Q: What does r2SCAN+D3(BJ) give for CaH$_{4}$MgO$_{4}$ (C2/m, monoclinic)?
A: The atomic volume is 9.2 Å³ per atom.

Task: estimate the DFT-PBE result for O$_{3}$SiZn (Cm, monoclinic).
Answer: atomic volume 11.0 Å³ per atom
As measured, O3SiZn (C2/c) has a volume of 11.05 Å³/atom (diffraction).

Task: estimate the PET-OMat-S (machine-learned potential) result for ordered Cd$_{0.25}$Hg$_{0.75}$Se$_{0.25}$Te$_{0.75}$ (P4/mmm, tetragonal).
Answer: atomic volume 28.0 Å³ per atom

Task: estimate the PET-OMAD-S (machine-learned potential) result for Mo$_{2}$S$_{2}$Sb (P2$_{1}$/m, monoclinic) (-2% uniaxial strain along [001]).
Answer: atomic volume 18.2 Å³ per atom
Experiment gives unstrained Mo2S2Sb (P21/m) a volume of 18.68 Å³/atom (diffraction).

Q: What does DFT-PBEsol give for BBe$_{2}$F$_{2}$NaO$_{3}$ (R32, rhombohedral) (at 5 GPa)?
A: The atomic volume is 8.7 Å³ per atom.
Measurements on BBe2F2NaO3 (C2) at ambient pressure find a volume of 10.66 Å³/atom (diffraction).

Task: estimate the DFT-PBEsol result for CoNiO$_{4}$Pd$_{2}$ (P2/m, monoclinic) (-3% uniaxial strain along [001]).
Answer: atomic volume 10.2 Å³ per atom

Task: estimate the PET-OMAD-S (machine-learned potential) result for ordered In$_{1.5}$Ga$_{0.5}$O$_{3}$ (R3, rhombohedral) (+2.4% biaxial strain in the (0001) plane).
Answer: atomic volume 12.2 Å³ per atom

Task: estimate the DFT (LDA) result for ordered BiTe$_{0.5}$Se$_{0.5}$ (P3m1, trigonal).
Answer: atomic volume 30.7 Å³ per atom